Simulation summary

Au4GaSnSb2 (space group I4/mmm), neutral Sb-on-Au antisite (next to 1 Ga, 4 Sb and 1 Sn), 32-atom cell, from the pure elements / r²SCAN+D3(BJ)+SOC (remark: doubtful: it includes the strain energy of another functional's geometry) / formation energy: 0.0 eV
YBr3 (space group R-3), sheet, 4 layers / r²SCAN+D3(BJ)-ATM / hole mass (harmonic mean over directions): 5.876 m_e
Ti2WCo3Ge3 (space group Amm2, orthorhombic), (010) surface, 5.2 Å thick film / HSEsol / density of states within about 0.2 eV of the Fermi level: 0.212 states/eV per atom / spin polarisation near the Fermi level: 85.94 % / largest spin moment on one atom: 1.844 μB
TiTaCN (space group R3m), (11-20) surface, 6.1 Å film / SevenNet-l3i5 (machine-learned potential) / surface energy: 2.5 J/m2
Ga6P5As (space group P-4m2, tetragonal), phosphorus-site selenium (SeP) (site 3 of 3), substituted fraction x = 1/20 / DFT (r2SCAN) / lattice constant a: 3.900 Å / lattice constant c: 16.40 Å / mean distance from the doped site to its 4 nearest neighbours: 2.531 Å / change in volume per atom: 0.772 %
PbSn4S5 (space group I4, tetragonal), (100) surface, 9.1 Å thick film / HISS (remark: doubtful: it includes the strain energy of another functional's geometry) / surface energy: 0.0 J/m2
Mn2IrNi3Ga2 (space group P-4m2), Li substituting for Ni (site 2 of 3), 1 in 12 / DFT (PBEsol) / density of states within about 0.4 eV of the Fermi level: 0.567 states/eV per atom / spin polarisation near the Fermi level: 16.00 % / net spin moment of the cell: 31.15 μB / largest spin moment on one atom: 3.288 μB
BaMnCO3F2 (space group P63/m, hexagonal), neutral vacancy on the barium sublattice (VBa), 48-site supercell / DFT (PBEsol) / net spin moment of the cell: 28 μB / largest spin moment on one atom: 3.825 μB
ScRhSi3 (space group Cmmm, orthorhombic), (100) surface, 3.9 Å thick film / hybrid DFT (HSE06) (remark: doubtful: it includes the strain energy of another functional's geometry) / surface energy: 1.6 J/m2
Be3Zn3SeTe5 (space group P3m1, trigonal), tellurium-site iodine (ITe) (site 5 of 5), substituted fraction x = 1/15 / DFT (r2SCAN) / substitution energy: 1.7 eV
Au2SeCl2 (space group P-1, triclinic), selenium-site bismuth (BiSe), with 25% bismuth / HSE06+D3(BJ) / computed widest gap near the Fermi level: 0.606 eV / computed gap between filled and empty levels: 0.000 eV
Ti3Ru (space group Immm), (100) surface, 9.2 Å film / r²SCAN+SOC (remark: doubtful: it includes the strain energy of another functional's geometry) / surface energy: 2.5 J/m2
MgYIr4 (space group F-43m), neutral Ir-on-Mg antisite, 24-atom cell, from the pure elements / DFT (r2SCAN) / formation energy: 2.8 eV
AuSe6Br2 (space group P-1, triclinic), neutral selenium-on-bromine antisite (SeBr), 27-site supercell / rVV10 (remark: doubtful: the average over energy may be far from the value at the Fermi level itself, and can even change the other way) / density of states within about 0.4 eV of the Fermi level: 0.354 states/eV per atom
SrCaCu2P2 (space group P-3m1, trigonal), neutral vacancy on the calcium sublattice (VCa), 24-site supercell / DFT (r2SCAN) / mean outward shift of the defect site's first shell of neighbours: -0.027 Å / largest shift of a host atom: 0.089 Å
Hf2ZrCoCu2Al3 (space group Amm2, orthorhombic) / DFT (PBEsol) / bulk modulus: 144 GPa
V6RhNi (space group Pm-3, cubic) / DFT (r2SCAN) / volume: 13 Å³/atom
HfRuPtSi2 (space group I-4m2, tetragonal), neutral hafnium-on-ruthenium antisite (HfRu), 45-site supercell / DFT (PBEsol) / density of states within about 0.4 eV of the Fermi level: 0.381 states/eV per atom
α-Si3N4 (space group P31c), Ag substituting for Si (site 1 of 2), 1 in 24 / HISS / computed widest gap near the Fermi level: 3.986 eV / computed gap between filled and empty levels: 1.832 eV / net spin moment of the cell: 1 μB / largest spin moment on one atom: 0.381 μB; vs observed: undoped Si3N4 (P31c): optical gap 5.6 eV (powder, diffuse reflectance edge)
VCo3Ni4 (space group I4/mmm, tetragonal) / MACE-MPA-0 (machine-learned potential) / formation energy: -0.1 eV/atom
YNbO4 (space group P2/c) / MACE-MPA-0 (machine-learned potential) / volume: 13 Å³/atom; vs observed: YNbO4 (C2/c): volume 12.36 Å³/atom (diffraction)
Y4AgIn (space group P4/mmm), (110) surface, 10.0 Å film / DFT (r2SCAN) / mean distance to the nearest neighbour: 3.115 Å / distance between the film's outermost nuclei: 7.866 Å / shortest distance between two atoms: 3.010 Å
Ca4Ag2Ga (space group R-3m, rhombohedral), (10-11) surface, 13.1 Å thick film / MACE-MPA-0 (machine-learned potential) / surface energy: 0.6 J/m2
Mg2Sc2Cu (space group I4/mmm) / DFT (r2SCAN) / lattice constant a: 3.278 Å / lattice constant c: 19.24 Å